First-principles data

With r2SCAN, we obtain for Mg3SnSe2Te2 (space group Pmmm) a formation energy of -0.91 eV/atom.

With LAK, we obtain for Ta2MoSi6 (space group Immm) (remark: doubtful: it includes the strain energy of another functional's geometry) a formation energy of -0.30 eV/atom.

With MACE-MPA-0 (machine-learned potential), we obtain for tetragonal Sr3O2Se (space group No. 139) a formation energy of -2.34 eV/atom.

Calculations on Zr5TiN6 (space group Pmmm) with rSCAN (remark: doubtful: it includes the strain energy of another functional's geometry) yield a formation energy of -1.97 eV/atom.

With SevenNet-l3i5 (machine-learned potential), we obtain for Cd2Zn3O5 (space group Imm2) a formation energy of -1.24 eV/atom.

Calculations on a 2D slab of Sn2SiTe4Se2 with MACE-MPA-0 (machine-learned potential) yield a formation energy of -0.15 eV/atom.

With PBE+D3(BJ), we obtain for orthorhombic ordered BiSeI0.5Cl0.5 (space group No. 31) a formation energy of -0.64 eV/atom.

Calculations on Ir2Co5Ni (space group C2/m) with MACE-MPA-0 (machine-learned potential) yield a formation energy of 0.04 eV/atom.

With r2SCAN, we obtain for tetragonal ordered Ge0.25Si0.75O2 (space group No. 115) a formation energy of -2.68 eV/atom.

With r2SCAN, we obtain for rhombohedral SrSc2B2O7 (space group No. 155) a formation energy of -3.20 eV/atom.

With PBE, we obtain for hexagonal Ta5P6 (space group No. 193) (remark: doubtful: it includes the strain energy of another functional's geometry) a formation energy of -0.58 eV/atom.

Calculations on Al6O (space group R-3m) with PBEsol yield a formation energy of -0.41 eV/atom.

Calculations on trigonal ordered VMoSe1.5Te2.5 (space group No. 156) with rev-vdW-DF2 yield a formation energy of -0.41 eV/atom.

Calculations on hexagonal ZrMoS4 (space group No. 187) with vdW-DF2 (remark: doubtful: it includes the strain energy of another functional's geometry) yield a formation energy of -1.21 eV/atom.

With PBEsol, we obtain for a 2D slab of ordered In0.5Ga0.5Se a formation energy of -0.48 eV/atom.

With r2SCAN, we obtain for monoclinic Pt2AgNiSi4 (space group No. 6) (remark: doubtful: it includes the strain energy of another functional's geometry) a formation energy of -0.34 eV/atom.

With MACE-MPA-0 (machine-learned potential), we obtain for hexagonal BSbO4 (space group No. 181) a formation energy of -1.65 eV/atom.

Calculations on trigonal ordered Sb2Se0.75Te0.25 (space group No. 156) with PBE (remark: doubtful: it includes the strain energy of another functional's geometry) yield a formation energy of -0.07 eV/atom.

Calculations on tetragonal Mo2Pt2Cu (space group No. 107) with PBEsol (remark: doubtful: it includes the strain energy of another functional's geometry) yield a formation energy of -0.16 eV/atom.

Calculations on orthorhombic BiSbSe4 (space group No. 63) with PBEsol yield a formation energy of 0.01 eV/atom.

Calculations on GdPt2Si2 (space group I4/mmm) with PBEsol yield a formation energy of -1.08 eV/atom.

With PBE, we obtain for C5Si7 (space group P3m1) a formation energy of 0.48 eV/atom.

Calculations on LiTaO3 (space group Cmcm) with PBE yield a formation energy of -2.57 eV/atom. As measured, LiTaO3 (rhombohedral, R3c) has a formation enthalpy of -1416 kJ/mol, or -2.935 eV/atom (powder, 298 K, oxide melt solution calorimetry with thermochemical cycle).

With LDA, we obtain for tetragonal ordered Hf0.25Zr0.75O2 (space group No. 121) (remark: doubtful: it includes the strain energy of another functional's geometry) a formation energy of -3.86 eV/atom.

With PBEsol, we obtain for Ga2Al3PAs4 (space group I-4m2) a formation energy of -0.41 eV/atom.

With PET-OMat-S (machine-learned potential), we obtain for AuLi5Cl6 (space group R3) a formation energy of -1.65 eV/atom.

Calculations on orthorhombic LiHO (space group No. 26) with PBE yield a formation energy of -1.56 eV/atom. Measurements on LiHO (SnO type, P4/nmm) find a formation enthalpy of -487.6 kJ/mol (298 K).

Calculations on tetragonal PbSrSn2O6 (space group No. 123) with PBEsol (remark: doubtful: it includes the strain energy of another functional's geometry) yield a formation energy of -1.85 eV/atom.

Calculations on tetragonal LaNi2Si2 (space group No. 139) with r2SCAN yield a formation energy of -0.79 eV/atom.

With MACE-MPA-0 (machine-learned potential), we obtain for tetragonal Sr2LaTaO6 (space group No. 123) a formation energy of -2.94 eV/atom.

With RPBE, we obtain for Ga2InP2Sb (space group P3m1) a formation energy of -0.25 eV/atom.

Calculations on monoclinic ordered Hf0.5Ti0.5Ge (space group No. 11) with PBEsol yield a formation energy of -0.69 eV/atom.